Simulation summary

revTPSS gives NbIr [P4/mmm] a single-crystal elastic constant C33 of 478 GPa, a single-crystal elastic constant C44 of 152 GPa and a single-crystal elastic constant C66 of 53.6 GPa.
r²SCANh predicts that orthorhombic ZnSb [Pbca] has a theoretical smallest valence-to-conduction band separation at the same k-point of 1.06 eV.
optB88-vdW gives zinc-blende gallium(III) arsenide [F4̄3m] a sound velocity, longitudinal of 4.75 km s⁻¹, a transverse sound velocity v_t of 2.81 km s⁻¹ and a Θ_D of 321 K. When it is measured, the longitudinal speed of sound is 5150 m/s, the transverse speed of sound is 3.35 km/s (300 K) and the Debye temperature is 344 K (0 K).
GGA-PBEsol gives MnP-type chromium monoarsenide an isotropic modulus of rigidity of 80.2 GPa, an E (polycrystalline average) of 193 GPa, a Poisson's ratio (polycrystalline average) of 0.203, a single-crystal elastic constant C11 of 213 GPa, a single-crystal elastic constant C12 of 83.8 GPa and a single-crystal elastic constant C13 of 73.6 GPa.
vdW-DF3-opt2 predicts that stannite-type CZGSe has a mean atomic volume of 22 Å³/atom. In experiments on it, the volume is 21.73 Å³/atom (diffraction).
vdW-DF2 gives LaOs4Sb12 [Im-3] a mean atomic volume of 27 Å³/atom.
MACE-MPA-0 (a learned potential that was trained on PBE), at its own relaxed structure and not DFT's gives Mo₂C (molybdenum hemicarbide) [Pbcn] a mean atomic volume of 12 Å³/atom.
r²SCAN0 gives spinel mercury thiochromite a theoretical smallest valence-to-conduction band separation at the same k-point of 2.11 eV. As measured, HgCr2S4 (Fd-3m) has an optical gap of 1.4 eV (optical absorption edge).
optB86b-vdW gives zinc-blende InP [F-43m] a ΔH_f of -0.2 eV per atom. In experiments on it, the formation enthalpy is -88.7 kJ/mol (298 K).
PBE+D3 predicts that cubic silicon hexaboride (remark: D3 may have made this false) has a cell parameter a of 4.101 Å. Experimentally, it has a = 4.13 Å (diffraction).
HSE06+D3 predicts that auricupride (Cu₃Au) has a mean atomic volume of 13 Å³/atom. Measurements on Cu3Au (Pm-3m) find a volume of 13.08 Å³/atom (diffraction).
RPBE predicts that YCl₃ (yttrium(III) chloride) [C2/m] has a cell parameter a of 7.103 Å, a lattice constant b of 12.296 Å, a c-axis lattice parameter of 7.673 Å and a unit cell parameter beta of 107.90 deg. Measurements on it find a = 6.92, b = 11.94, c = 6.44 Å (diffraction, on the paper's own axes).